DFT results

compound	symmetry	system	method	remark	result	measured
In6AlGaN8	Cm	-	PW91	doubtful: it includes the strain energy of another functional's geometry	E_mix (ref. In3AlN4 and In3GaN4, both C2/m) 0.713 meV per atom	-
auric oxide	Fdd2	neutral vacancy on the oxygen sublattice (V_O) (2-fold site), calculated in a cell of 30 atoms	r²SCAN	-	mean outward NN displacement Δr around the defect -0.176 Å; largest displacement of a host atom 0.214 Å	-
ZrTiN2O	Cc	neutral Ti-on-Zr antisite, 30-atom cell, from the pure elements	GGA-PBE	-	ΔEf 1.0 eV	-
InSbNi2O6	R3	zinc dopant on a nickel site (Zn_Ni) (site 1 of 2), 25% Zn-doped	DFT-LDA	not the ground state	net spin magnetisation per cell 6 Bohr magnetons; largest atomic spin magnetic moment 1.533 Bohr magnetons	-
TlAlPAs	Pm	-	GGA-PBE	-	lattice parameter along the a axis 6.831 Å; cell parameter along the b axis 4.158 Å; c 7.247 Å; crystallographic density Dx 5.441 g/cm3; average distance from each atom to its closest neighbor 2.476 Å; angle between the a and c axes of the conventional cell 90.03 degrees	-
WMo	Pmm2	(010) surface, 15.6 Å film	GGA-PBEsol	-	work function Φ 4.8 eV	-
Al2PAs	R3m	(11-20) surface, 7.9 Å film	HSE	-	calculated Eg 1.9 eV	-
LuRuB4 (lutetium ruthenium boride)	Pbam	(010) slab, 11.4 Å thick layer	r²SCAN	-	surface energy per unit area 3.1 J/m2	-
nonacobalt octasulfide	I4/mmm	neutral cobalt antisite on the sulfur site (Co_S) (4-fold site), Co-rich limit, 34-atom supercell	r²SCAN	doubtful: it includes the strain energy of another functional's geometry	ΔEf 3.1 eV	-
GeSb2Te4	R3m	sheet, 1 layer	r²SCAN	doubtful	electron affinity χ 4.7 eV	-
ordered NbWS3.5Se0.5	Pm	-	LDA+SOC	doubtful: it includes the strain energy of another functional's geometry	heat of formation -1.0 eV per atom	-
HfCoNiSi2 (hafnium cobalt nickel silicide)	C2/m	-	MACE-MPA-0 (machine-learned potential)	-	lowest Γ-point phonon frequency excluding acoustic modes (imaginary reported as negative) 68.92 cm^-1	-
CsEuSi4	Pmmm	-	GGA-PBEsol	-	density of states N(E) averaged over approximately EF ± 0.4 eV 1.412 states/eV per atom; spin polarisation of the electronic states near the Fermi level 74.96 %; largest atomic spin magnetic moment 6.627 Bohr magnetons	-
InAl2GaAs3Sb	Cm	(010) surface, 4.2 Å film	DFT-LDA	-	electron affinity χ 3.8 eV	-
tetragonal STO	-	scandium dopant on a titanium site (Sc_Ti), 1/8 substitution	AM05	-	calculated largest energy gap near the Fermi level 2.060 eV; calculated energy gap between occupied and unoccupied states 0.000 eV	undoped SrTiO3 (I4/mcm): band gap 3.2 eV (single crystal, 4.2 K, spectroscopic ellipsometry)
rock salt scandium nitride	Fm-3m	tungsten dopant on a scandium site (W_Sc), 1/16 substitution	GGA-PBE	-	lattice parameter along the a axis 4.486 Å; ⟨d⟩ from the doped site to its 6 NNs 2.152 Å; change in average atomic volume -1.625 %	-
SnPS3	R-3	sheet, 2 layers	SCAN	-	calculated Eg 1.8 eV	-
rhombohedral CrCl3	R-3	sheet, 1 layer	LDA (VWN)+U	-	largest atomic spin magnetic moment 2.912 Bohr magnetons	-
Hf2Ti2P3 (hafnium titanium phosphide)	R3	-	GGA-PBE	-	density of states N(E) averaged over approximately EF ± 0.4 eV 0.600 states/eV per atom	-
Ag5SnPbO6	P312	-	DFT-LDA	-	density of states N(E) averaged over approximately EF ± 0.4 eV 0.126 states/eV per atom	-
MoSSe	P-6m2	neutral vacancy on the molybdenum sublattice (V_Mo) (next to 6 S), calculated in a cell of 24 atoms	PBE+D3(BJ)	doubtful: the moment doesn't fit the electron count, so bands are partly filled on this k-mesh	calculated energy gap between occupied and unoccupied states 0.000 eV	-
ordered Ga0.5Al0.5N (11-20)	P3m1	9.4 Å thick layer	GGA-PBE	-	electron affinity χ 3.4 eV	-
3R-tungsten disulfide	R3m	2D sheet, 1-layer slab	PBE+D3(BJ)	-	electron affinity χ 3.7 eV	-
intermetallic Fe2PtNi	P2/m	-	GGA-PBE	-	lattice parameter along the a axis 4.466 Å; cell parameter along the b axis 2.668 Å; c 4.524 Å	-
TaMoS4 (tantalum molybdenum sulfide)	P-6m2	neutral sulfur antisite on the molybdenum site (S_Mo), supercell size: 24 atoms, reference: pure elements	r²SCAN	doubtful: it includes the strain energy of another functional's geometry	ΔEf 6.1 eV	-
GaAl2N3 (gallium aluminum nitride)	P3m1	neutral vacancy on the aluminum sublattice (V_Al) (site 1 of 2), calculated in a cell of 24 atoms	PBE0	doubtful: the moment doesn't fit the electron count, so bands are partly filled on this k-mesh	calculated energy gap between occupied and unoccupied states 0.000 eV; net spin magnetisation per cell 1.5 Bohr magnetons; largest atomic spin magnetic moment 0.536 Bohr magnetons	-
SrAuSi3 (strontium gold silicide)	I4mm	aluminum dopant on a silicon site (Al_Si) (5-fold site), 1/15 substitution	r²SCAN	-	density of states N(E) averaged over approximately EF ± 0.4 eV 0.263 states/eV per atom	-
Cu2Sb-type MnAlGe	P4/nmm	(100) surface, 9.6 Å film	GGA-PBE	-	work function Φ 4.5 eV	-
In2GaAs2Sb	Imm2	-	GGA-PBEsol	-	heat of formation -0.2 eV per atom	-
ordered Zr0.2Ti0.8N	R-3m	-	WC	-	density of states N(E) averaged over approximately EF ± 0.4 eV 0.382 states/eV per atom	-
ordered Ge0.625Si0.375	P3m1	aluminum dopant on a germanium site (Al_Ge) (site 3 of 5), 20% Al-doped	GGA-PBE	-	calculated energy gap between occupied and unoccupied states 0.000 eV	-
InAl2As2Sb (100)	Imm2	8.4 Å thick layer	r2SCAN+D3(BJ)	-	calculated Eg 1.2 eV	-